Computed values

At the HSE level, orthorhombic MnAlSn (Pnma) (+1.6% equibiaxial strain in (001), other strain components zero) (remark: without LO-TO splitting) shows a top zone-centre optical mode of 382 cm^-1.

According to r²SCAN, orthorhombic RbSc₂Cl₇ (Cmmm) (remark: without LO-TO splitting) has a top zone-centre optical mode of 302 cm^-1.

At the r²SCAN level, rock salt GaTe (shear strain of +2.25% between the [001] and [110] directions) (remark: without LO-TO splitting) shows a top zone-centre optical mode of 76 cm^-1. Experimentally, unstrained GaTe (C2/m) has a highest zone-centre phonon of 284 cm⁻¹ (Raman scattering).

According to PET-MAD-S 1.6 (machine-learned potential), monoclinic InAl₂GaAsBi₃ (Pm) (under 1 GPa) (remark: without LO-TO splitting) has a top zone-centre optical mode of 319 cm^-1.

At the GGA-PBEsol level, tetragonal ZnIn₂Se₄ (P4̄2m) (remark: without LO-TO splitting) shows a top zone-centre optical mode of 211 cm^-1.

At the GGA-PBEsol level, orthorhombic Sc₂SSe₂ (Immm) (remark: without LO-TO splitting) shows a top zone-centre optical mode of 294 cm^-1.

At the GGA-PBEsol level, tetragonal AuAgBi₄ (P4/mmm) (remark: without LO-TO splitting) shows a top zone-centre optical mode of 106 cm^-1.

According to HSE, monoclinic CuCdScS₃ (Cm) (in the CuCdGaS₃ lattice) (remark: without LO-TO splitting) has a top zone-centre optical mode of 408 cm^-1.

At the r²SCAN level, Si7C (Amm2) (+3.38% shear strain between [100] and [001]) (remark: without LO-TO splitting) shows a top zone-centre optical mode of 629 cm^-1.

According to PET-OMat-S (machine-learned potential), CsKNa2Te2 (P4mm) (remark: without LO-TO splitting) has a top zone-centre optical mode of 171 cm^-1.

At the HSE level, tetragonal Zr₂N (I4₁/amd) (remark: without LO-TO splitting) shows a top zone-centre optical mode of 545 cm^-1.

According to HSE, B2 PdIn ([110] axis strained uniaxially by -0.8%) (remark: without LO-TO splitting) has a top zone-centre optical mode of 143 cm^-1.